Calculated properties

## intermetallic TiCu2Ga (space group F-43m)
DFT (r2SCAN) results
formation energy: -0.21 eV/atom

## Hg6SSe5 (space group P3m1)
Stillinger-Weber (force field) results
frequency of the lowest Γ-point optical mode (negative values denote imaginary frequencies): 22.39 cm^-1

## Cs2SrZn2Se2S2 (space group C2/m)
DFT (PBEsol) results
CBM effective mass: 0.24 m_e

## ilmenite-type GeMgO3 (space group R-3)
DD-RSH-CAM results
calculated band gap: 7.90 eV
lab value: GeMgO3 (Pbca): optical gap 5.68 eV (polycrystal, 295 K, diffuse reflectance)

## potassium gold chloride K5AuCl4 (space group C2/m)
DFT (r2SCAN) results
calculated band gap: 3.76 eV

## AsBa2I2SbSr2 (space group P2/m)
DFT (r2SCAN) results
cell volume per atom: 41.7 Å³ per atom

## AgSbSe2 (space group Pnma)
DFT (r2SCAN) results
remark: doubtful
one-third of the trace of the high-frequency dielectric tensor: 11.44
directionally averaged long-wavelength refractive index: 3.382

## intermetallic ZrNiCuZn (space group F-43m), cell parameters taken from TiNiCuZn
DFT (r2SCAN) results
mean nearest-neighbour distance: 2.544 angstrom
average Zr-site bond length (8 nearest neighbors): 2.544 angstrom

## intermetallic YTaGa (space group P4/nmm), cell parameters taken from ScTaGa
r2SCAN+rVV10 results
average DOS within approximately ±0.2 eV of the Fermi level: 0.637 states/eV per atom

## TiMo3S4Te4 (space group P3m1), +1% uniaxial strain along [11-20]
r2SCAN+D3(BJ) results
cell volume per atom: 21.9 Å³ per atom

## LaPdNi4 (space group Cmmm)
MACE-MPA-0 (machine-learned potential) results
remark: without LO-TO splitting
highest Γ-point phonon frequency: 264 cm^-1

## intermetallic SrPtAl2 (space group R3m)
MS2 results
formation energy: -0.69 eV/atom

## C2Ge5Si3 (space group R3m)
DFT (r2SCAN) results
Debye temperature from elastic constants: 487.1 K

## Al4As3GaSb2 (space group R3m)
hybrid DFT (HSE06) results
CBM effective mass: 0.10 m_e

## GaSnSb (space group P-3m1)
hybrid DFT (HSE06) results
G_VRH: 29.11 GPa
Hill-averaged Young's modulus: 72.38 GPa
second-order elastic constant C11: 87.14 GPa
second-order elastic constant C12: 26.74 GPa
second-order elastic constant C13: 23.85 GPa
second-order elastic constant C33: 100.2 GPa

## Sc2PdAu3 (space group P4mm)
DFT (r2SCAN) results
average DOS within approximately ±0.2 eV of the Fermi level: 0.442 states/eV per atom

## cubic antiperovskite Ca3GeO (space group Pm-3m), +1.5% uniaxial strain along [001]
hybrid DFT (HSE06) results
frequency of the lowest Γ-point optical mode (negative values denote imaginary frequencies): 100.9 cm^-1

## V4AuCuC2 (space group P-6m2)
SOGGA11 results
average DOS within approximately ±0.2 eV of the Fermi level: 0.753 states/eV per atom

## intermetallic Mg2CdSc6Zn3 (space group Cmmm)
HISS+SOC results
average DOS within approximately ±0.4 eV of the Fermi level: 0.552 states/eV per atom

## inverse Heusler FeGaMn2 (space group F-43m)
PBEsol+DMFT results
largest long-lived d-shell local moment in the paramagnetic state: 2.432 μ_B
largest equal-time local magnetic moment of any d shell: 2.879 μ_B

## intermetallic TiIrCo2 (space group P4/mmm)
DFT (PBEsol) results
remark: without LO-TO splitting
highest Γ-point phonon frequency: 269 cm^-1

## CsRbAl2S4 (space group C2), -3% uniaxial strain along [010]
DFT (r2SCAN) results
E_strained − E_unstrained: 1.773 meV per atom
uniaxial tensile stress (negative in compression): -0.631 GPa

## intermetallic NbMo3 (space group Immm)
DFT (PBEsol) results
average DOS within approximately ±0.2 eV of the Fermi level: 0.503 states/eV per atom
average Fermi velocity: 7.149 10⁵ m/s
G_VRH: 111.4 GPa
Hill-averaged Young's modulus: 291.9 GPa
Drude plasma energy ħω_p averaged over directions: 7.706 eV
orientation-averaged ρλ product: 7.402 10⁻¹⁶ Ω m²

## Ag4AlIn3Mg2Sr2 (space group Cm)
DFT (r2SCAN) results
average DOS within approximately ±0.4 eV of the Fermi level: 0.382 states/eV per atom
maximum zone-centre vibrational frequency of the computational cell: 253.9 cm^-1
mixing enthalpy with respect to P-3m1 SrMgAg2In2 and P-3m1 SrMgAg2Al2: 2.390 meV per atom